When HgGeSe [#156] is calculated with r²SCAN+rVV10, the computed VBM–CBM gap is 0.00 eV. When TaNb3B4 [#221] (+1.6% strain along the [110] axis, no transverse cell relaxation) is calculated with HSE06, the computed VBM–CBM gap is 0.00 eV. When Mg3Cu4Sn [I4/mmm] (on the lattice of Mg3Cu4Al) is calculated with HSE06, the computed VBM–CBM gap is 0.00 eV. When molybdenum disilicide (MoSi2) [#123] (using the FeSi2 cell parameters) is calculated with HSEsol, the computed VBM–CBM gap is 0.00 eV. We ran PBEsol on C15 YCo2 and found that its computed VBM–CBM gap is 0.00 eV. Measurements on YCo2 (Fd-3m) find a band gap of 0 eV (a metal, no gap). When SrMgAg2In2 [P-3m1] (-0.5% biaxial strain in the (0001) plane) is calculated with PBEsol, the computed VBM–CBM gap is 0.00 eV. We ran HSE06+D3(BJ) on CaS2C2O6Cl6 [#148] and found that its computed VBM–CBM gap is 6.40 eV. We ran GW (G0W0 from r²SCAN) on CuAg3Hg2Si2S8 [#1] (at 1.5 GPa) and found that its computed VBM–CBM gap is 1.39 eV. We ran r²SCAN+rVV10 on ludlockite PbFe4As10O22 (remark: not the ground state) and found that its computed VBM–CBM gap is 0.96 eV. When C4N5Se3 [#2] (-2% (001) biaxial strain) is calculated with HSE06+D3(BJ), the computed VBM–CBM gap is 0.00 eV. We ran HSE06 on BaCaMnO4 [#107] and found that its computed VBM–CBM gap is 2.14 eV. When C10H8Br2Cl2N2Pd [P-1] (at 0.5 GPa) is calculated with HSE06+D3(BJ), the computed VBM–CBM gap is 4.12 eV. When MnGa4 [#229] (+1.5% shear, axes [110] and [001]) is calculated with v2-sregTM (remark: not the ground state), the computed VBM–CBM gap is 0.00 eV. Experimentally, unstrained MnGa4 (Im-3m) has a band gap of 0 eV (a metal, no gap). When VMo3S7Se [P3m1] is calculated with HSE06+D3(BJ) (remark: doubtful), the computed VBM–CBM gap is 0.28 eV. We ran r²SCAN0 on PbZrP2O8 [C2/m] (on the lattice of BaZrP2O8) and found that its computed VBM–CBM gap is 6.72 eV. When a 2D form of cadmium iodide (CdI2) is calculated with r2SCAN, the computed VBM–CBM gap is 2.93 eV. We ran r2SCAN on ScCu7O12 [#204] and found that its computed VBM–CBM gap is 0.00 eV. We ran HSE06 on aluminum sulfide (Al2S3) [#109] and found that its computed VBM–CBM gap is 4.26 eV. In the lab, Al2S3 (P61) shows a band gap of 4.1 eV. When Ga3Al2As5 [#119] (+1% (001) biaxial strain) is calculated with HSE06 (remark: doubtful: the k-mesh, or the interpolation on it, may be too coarse), the computed VBM–CBM gap is 1.68 eV. Experimentally, Al0.40Ga0.60As (alloy, F-43m) has a band gap of 1.92 eV (film, 296 K, band-edge photoluminescence peak energy, composition by AES). When CaBiSbB2O7 [#146] is calculated with RS-DDH, the computed VBM–CBM gap is 4.23 eV. We ran OFR2 on MnAl6Ge2 [#189] (using the MnAl6Si2 cell parameters) and found that its computed VBM–CBM gap is 0.00 eV. When NaLi3Au4Br8 [R-3m] (+2.4% biaxial strain in the (0001) plane) is calculated with r²SCANh, the computed VBM–CBM gap is 3.95 eV. When Ba2Cu2Cd2S5 [C2/m] is calculated with HSE06, the computed VBM–CBM gap is 2.16 eV. When it is measured, the band gap is 2.21 eV (UV-vis diffuse reflectance). We ran PBEsol on Ti3RuRh2 [P4/mmm] and found that its computed VBM–CBM gap is 0.00 eV. When PtPdSi2 [#11] (-1% (100) biaxial strain) is calculated with PBEsol, the computed VBM–CBM gap is 0.00 eV. When Ta5WCo6 [#71] is calculated with r2SCAN, the computed VBM–CBM gap is 0.00 eV. We ran HSE06 on V4Te3Se5 [#6] and found that its computed VBM–CBM gap is 0.00 eV. We ran vdW-DF3-opt1 on trigonal barium disilicide [#164] (uniaxial strain ∥ [11-20]: -0.8%) and found that its computed VBM–CBM gap is 0.00 eV. Experimentally, unstrained BaSi2 (Pnma) has a band gap of 1.24 eV (diffuse reflectance). When Pb2HgO2Cl2 [#12] (+2.4% (010) biaxial strain) is calculated with TASK, the computed VBM–CBM gap is 3.34 eV. When Y4SnPTe2 [#65] (P2/m ordered phase, 62% dissimilar pairs) is calculated with HSEsol, the computed VBM–CBM gap is 0.00 eV. We ran HSE06 on TiV2NbO8 [P2/m] (at 5 GPa) and found that its computed VBM–CBM gap is 0.00 eV. We ran WC on Ca4PbO5 [#79] and found that its computed VBM–CBM gap is 2.42 eV.